Simulation summary

formula	symmetry	theory	result	lab value
C8H8ClNO	Cc	r2SCAN+rVV10	volume per atom 10.0 Å³ per atom	volume = 10.90 Å³/atom (297 K, diffraction)
tetragonal MnAu₄Sn	No. 123	r²SCAN	principal component of the electric field gradient at the manganese site -2.17 ×10²¹ V/m²; ηQ(Mn) 0.00; absolute value of the nuclear quadrupole coupling constant of manganese 17.3 MHz; highest nuclear quadrupole resonance frequency of manganese 5.19 MHz; principal component of the electric field gradient at the tin site -6.92 ×10²¹ V/m²; ηQ(Sn) 0.00	-
rhombohedral Zn₆Ga	No. 148	r²SCAN	enthalpy of formation 0.10 eV atom⁻¹	-
orthorhombic Ba₂TmInSe₅	No. 36	r2SCAN+rVV10	volume per atom 29.4 Å³ per atom	-
hexagonal VRu₃	No. 194	r²SCAN	DOS(EF) 1.25 per eV per atom	-
BiNi2ScO6	R3	r2SCAN+U	NV (300 K) 1.1e+21 cm^-3; valence-band separation Ev1 − Ev2 within the VBM spin channel 0.00 eV; energy offset to the valence-band maximum of the other spin channel 0.03 eV	-
monoclinic La₃CF₅	No. 15	r²SCAN	electron effective mass 3.60 m₀	-
trigonal CaZn₂As₂	No. 164	r²SCAN	principal component of the electric field gradient at the calcium site -0.032 ×10²¹ V/m²; ηQ(Ca) 0.00; absolute value of the nuclear quadrupole coupling constant of calcium 0.032 MHz; highest nuclear quadrupole resonance frequency of calcium 0.007 MHz; principal component of the electric field gradient at the zinc site 0.99 ×10²¹ V/m²; ηQ(Zn) 0.00	-